r2SCAN0 gives wurtzite zinc sulfide (space group P6$_{3}$mc, #186) a V/N of 19.6 Å³ per atom. Experimentally, it has a volume of 19.81 Å³/atom (diffraction). B3LYP predicts that cadmium tetraphosphide (space group P2$_{1}$/c, #14) has a V/N of 21.9 Å³ per atom. When CdP4 (P21/c) is measured, the volume is 20.67 Å³/atom (diffraction).